B2 NiAl (space group Pm-3m), on the lattice of IrAl by MACE-MPA-0 (machine-learned potential) => GH 37.90 GPa, VRH-averaged elastic modulus E 98.30 GPa, C11 102.7 GPa, C12 69.59 GPa, C44 65.34 GPa, ν_VRH 0.297 [expt.: unstrained NiAl (B2, Pm-3m): Young's modulus = 184 GPa (298 K), C12 = 143 GPa (single crystal, 298 K), C44 = 112.1 GPa; unstrained NiAl (Pm-3m): shear modulus = 76 GPa, C11 = 204.6 GPa (single crystal), Poisson's ratio = 0.307]